First-principles data

IrCo (Pm-3m)
functional: r²SCAN+SOC
remark: not the ground state
calculated energy band gap: 0.00 eV

C<sub>18</sub>H<sub>12</sub>Br<sub>4</sub> (P-1), P = 8 GPa
functional: r²SCAN+D4
calculated energy band gap: 1.17 eV

PbZnS<sub>2</sub> (I-42d)
functional: GW (G0W0@r²SCAN)
calculated energy band gap: 1.91 eV

Sn2PtS3Se3 (P3m1), +0.8% biaxial strain in the (0001) plane
functional: SCAN0
calculated energy band gap: 1.76 eV

Sr<sub>3</sub>CaO<sub>12</sub> (C2), [010], [001] shear strain component = +1.8%
functional: HSE06
calculated energy band gap: 4.53 eV

Rb<sub>2</sub>Ag<sub>2</sub>HfSe<sub>4</sub> (C222)
functional: r²SCAN
calculated energy band gap: 2.04 eV

Cd4HgS2Te3 (Cm)
functional: PBEsol
remark: doubtful: the gap is so narrow that the bands may be crossed or inverted
calculated energy band gap: 0.14 eV

BeMg6Te7 (R3)
functional: HSE06
calculated energy band gap: 3.32 eV

Cr<sub>3</sub>C<sub>2</sub> (Cmcm), +3% (001) biaxial strain, out-of-plane dimension fixed
functional: HSE06
calculated energy band gap: 0.00 eV
experiment: unstrained Cr3C2 (Pnma): band gap = 0 eV (metallic, no gap)

ScHI2 (R3m)
functional: mTASK
calculated energy band gap: 3.01 eV

Ti<sub>6</sub>CoPd (Pm-3)
functional: HSE12s
calculated energy band gap: 0.00 eV

C<sub>34</sub>H<sub>20</sub>F<sub>4</sub>O<sub>2</sub> (P-1), P = 1.5 GPa
functional: HISS
calculated energy band gap: 1.72 eV

TaZn7 (Fm-3m)
functional: OFR2
calculated energy band gap: 0.00 eV

V2CO (P63/mmc), +2.4% shear strain between [0001] and [1-100]
functional: HSE06
calculated energy band gap: 0.00 eV

MgCd3Se3Te (Amm2)
functional: r²SCAN
calculated energy band gap: 1.13 eV

chalcopyrite AgInSe2 (I-42d), +1.6% uniaxial strain along [001]
functional: B1WC
calculated energy band gap: 0.86 eV
experiment: unstrained AgInSe2 (I-42d): band gap = 1.19 eV (optical transmission edge)

Na<sub>2</sub>HfF<sub>6</sub> (Immm)
functional: HSE06
calculated energy band gap: 8.71 eV

Sc<sub>2</sub>InSe<sub>4</sub>Cl (C2/m)
functional: HSE06
calculated energy band gap: 0.96 eV

CdOsF6 (R-3)
functional: r²SCAN
calculated energy band gap: 0.00 eV

CdTeMoO<sub>6</sub> (P2<sub>1</sub>2<sub>1</sub>2)
functional: r²SCANh
calculated energy band gap: 4.17 eV
experiment: CdTeMoO6 (tetragonal, P-421m): band gap = 3.59 eV

SrSbAsO<sub>6</sub> (P312)
functional: LDA
calculated energy band gap: 3.17 eV

Cd<sub>3</sub>Be<sub>2</sub>SSe<sub>4</sub> (R3m)
functional: HSE06
calculated energy band gap: 1.89 eV

TiSn3SSe7 (Pm), -2.4% biaxial strain in the (001) plane
functional: HSE06+D3(BJ)
calculated energy band gap: 0.00 eV

ZnO (F-43m), +2.25% shear strain between [110] and [001]
functional: PBEsol+U
calculated energy band gap: 0.93 eV
experiment: unstrained ZnO (zinc blende, F-43m): band gap = 3.27 eV

Ga8Pb (I4/mmm), on the lattice of Al8Pb
functional: HSE06
calculated energy band gap: 0.00 eV

In<sub>2</sub>Al<sub>5</sub>P<sub>3</sub>As<sub>4</sub> (R3m), P = 3 GPa
functional: PBEsol
calculated energy band gap: 0.61 eV

VTiTaSi<sub>3</sub> (Imm2)
functional: rev-vdW-DF2
calculated energy band gap: 0.00 eV

W<sub>4</sub>S<sub>3</sub>Se<sub>5</sub> (Pm)
functional: HSE06@PBE
calculated energy band gap: 1.37 eV

HfNbC<sub>2</sub> (P4/mmm)
functional: LDA+SOC
calculated energy band gap: 0.00 eV

Nb<sub>6</sub>V<sub>5</sub>Ni (Immm)
functional: HISS
calculated energy band gap: 0.00 eV

Al<sub>4</sub>P<sub>3</sub>Bi (I-42m)
functional: r²SCAN
calculated energy band gap: 1.07 eV

AuAlSnSe<sub>4</sub> (I-4)
functional: TASK
calculated energy band gap: 1.46 eV